{"formula": "Mg2Ru3O8", "sg": "C2/m, monoclinic", "xc": "r2SCAN meta-GGA", "lattice constant a [Å]": 10.66, "lattice constant b [Å]": 5.582, "density [g/cm³]": 5.626, "mean distance to the nearest neighbour [Å]": 1.993, "β of the conventional cell [°]": 110.3}
{"formula": "WMo2TaO8", "sg": "P2/m, monoclinic", "xc": "HSE06 hybrid DFT", "calculated band gap [eV]": 0.00}
{"formula": "Zn3CdBi", "sg": "P21/m, monoclinic", "xc": "DFT (PBEsol)", "mean distance from the Zn site to its 12 nearest neighbours [Å]": 3.003}
{"formula": "KNi2Se2", "sg": "I4/mmm", "case": "on the lattice of KNi2S2", "xc": "vdW-DF3-opt1", "density of states within about 0.2 eV of the Fermi level [states/eV per atom]": 1.024}
{"formula": "NiPd3InSb", "sg": "P3m1", "xc": "HSE06 hybrid DFT", "density of states within about 0.2 eV of the Fermi level [states/eV per atom]": 0.346}
{"formula": "NaLiGaSbS4", "sg": "P2/m, monoclinic", "xc": "PET-OMAD-S (machine-learned potential)", "lowest optical phonon at the zone centre (negative if imaginary) [cm⁻¹]": 73.62}
{"formula": "AuCu2In2", "sg": "I4mm, tetragonal", "xc": "DFT-LDA", "calculated band gap [eV]": 0.00}
{"formula": "ScHfTaO6", "sg": "P-31c, trigonal", "case": "ε_biax = -0.75% in the (0001) plane", "xc": "DFT (PBEsol)", "energy relative to the unstrained cell [meV/atom]": 1.750, "mean in-plane stress, positive in tension [GPa]": -2.973}
{"formula": "WAs2", "sg": "Cmc21, orthorhombic", "xc": "DFT (PBEsol)", "volume [Å³/atom]": 16.8}
{"formula": "double perovskite Sr2TiMoO6", "sg": "Fm-3m, cubic", "xc": "LAK", "volume [Å³/atom]": 12.6}
{"formula": "Co2PdSi2", "sg": "P4/mbm", "case": "+2.4% biaxial strain in the (100) plane, other dimensions held", "xc": "DFT (PBEsol)", "density of states within about 0.2 eV of the Fermi level [states/eV per atom]": 0.576, "energy relative to the unstrained cell [meV/atom]": 20.04, "mean in-plane stress, positive in tension [GPa]": 11.03}
{"formula": "La2Si2O7", "sg": "P21, monoclinic", "xc": "DFT (PBEsol)", "shear modulus (Hill average) [GPa]": 74.39, "Young's modulus (Hill average) [GPa]": 187.4, "Poisson's ratio (Hill average)": 0.260, "longitudinal speed of sound in a polycrystal [km/s]": 6.210, "transverse speed of sound in a polycrystal [km/s]": 3.538}
{"formula": "Ni7Ag4", "sg": "C2/m, monoclinic", "case": "in the unit cell of Pt7Ag4", "xc": "DFT (PBEsol)", "density of states within about 0.4 eV of the Fermi level [states/eV per atom]": 1.407, "spin polarisation near the Fermi level [%]": -57.83, "largest spin moment on one atom [μB]": 0.623}
{"formula": "MgMnRhPt", "sg": "F-43m", "xc": "DFT (PBEsol)", "net moment [μB/atom]": 1.06}
{"formula": "HfRuGe", "sg": "Ima2, orthorhombic", "xc": "DFT (PBEsol)", "volume [Å³/atom]": 15.9}
{"formula": "TaVO4", "sg": "Pmn21", "xc": "DFT (PBEsol)", "net moment [μB/atom]": 0.32}
{"formula": "β-InSe", "xc": "DFT-LDA", "calculated smallest direct gap [eV]": 0.218, "measured": "band gap = 1.34 eV (as the energy of the lowest free exciton, at 17 K, by optical absorption, on a single crystal)"}
{"formula": "AgCuZnSnTe4", "sg": "Ama2", "xc": "DFT (PBEsol)", "energy of formation [eV/atom]": -0.14}
{"formula": "Pt4NiCuGa2", "sg": "P4/mmm, tetragonal", "xc": "DFT (PBEsol)", "remark": "without LO-TO splitting", "top optical phonon [cm-1]": 230}
{"formula": "V4Mo3Ir", "sg": "P4/mmm, tetragonal", "xc": "DFT (PBEsol)", "volume [Å³/atom]": 13.9}
{"formula": "La2ScFeO6", "sg": "P-6m2, hexagonal", "xc": "SevenNet-0 (machine-learned potential)", "remark": "without LO-TO splitting", "top optical phonon [cm-1]": 651}
{"formula": "AgP2BiSe6", "case": "two-dimensional structure", "xc": "DFT (PBEsol)", "hole mass (harmonic mean over directions) [m_e]": 0.880}
{"formula": "Hf4MnFe3", "sg": "P4/mmm", "xc": "DFT-LDA", "net moment [μB/atom]": 0.00}
{"formula": "Ti2Ni3", "sg": "Cmcm, orthorhombic", "case": "uniaxial strain ε = +2% along [100]", "xc": "MEAM (force field)", "remark": "doubtful: it relaxed to a cell whose proportions differ from the given one's by over 8%", "energy relative to the unstrained cell [meV/atom]": 0.963, "uniaxial stress, positive in tension [GPa]": 1.118}